zinc-blende TlBi (110), slab thickness = 12.4 Å | DFT-LDA | calculated band gap: 0.0 eV
ordered W0.5Mo0.5S2 in Cm, ultrathin sheet, 2-layer | PBE0@PBE | calculated band gap: 2.5 eV; vs lab value: W0.5Mo0.5S2 (alloy, P63/mmc): optical gap 1.87 eV (1 layer, reflectance contrast at room temperature)